Calculated properties

1. orthorhombic La5Si2Bi2 in Cmce, No. 64: r²SCAN+rVV10 maximum on-site magnetic moment 0.46 μB, magnetisation μ0M 0.09 T, absolute spin polarisation at the Fermi level 8 %
2. tetragonal VMo2O6 in P4_2/mnm, No. 136: r²SCAN+U maximum on-site magnetic moment 1.14 μB, magnetisation μ0M 0.59 T, absolute spin polarisation at the Fermi level 100 %, E(lowest non-FM order) − E(FM) 17 meV per magnetic atom
3. ScFe3Si2 in Pmmn: r²SCAN maximum on-site magnetic moment 2.77 μB, magnetisation μ0M 0.75 T, absolute spin polarisation at the Fermi level 4 %
4. KNa2GdI6 in C2: r²SCAN+rVV10 (remark: the magnetic order is undecided) maximum on-site magnetic moment 7.01 μB, magnetisation μ0M 0.19 T, E(lowest non-FM order) − E(FM) 0.0 meV per magnetic atom
5. triclinic Ba8Sr7TcO2(O2)15 in P1, No. 1: r²SCAN (remark: the magnetic order is undecided) maximum on-site magnetic moment 1.37 μB, magnetisation μ0M 0.05 T, E(lowest non-FM order) − E(FM) 0.0 meV per magnetic atom
6. A15 Cr3Si: r²SCAN maximum on-site magnetic moment 1.01 μB, magnetisation μ0M 0.00 T, absolute spin polarisation at the Fermi level 0.00 %, E(lowest non-FM order) − E(FM) -8 meV per magnetic atom
7. monoclinic FeSi17N24 in Pm, No. 6: PBE0 (remark: the magnetic order is undecided) maximum on-site magnetic moment 3.12 μB, magnetisation μ0M 0.11 T
8. monoclinic Ca2FeReO6 in P2_1/c, No. 14: r²SCAN maximum on-site magnetic moment 3.73 μB, magnetisation μ0M 0.31 T, absolute spin polarisation at the Fermi level 100 %, E(lowest non-FM order) − E(FM) 29 meV per magnetic atom; vs observed: ordered moment = 4.2 μB (monoclinic double perovskite, low-temperature phase 2, for Fe, 2 K, neutron powder diffraction), saturation moment per atom = 0.22 μB (double perovskite, 4.2 K, at 5 T)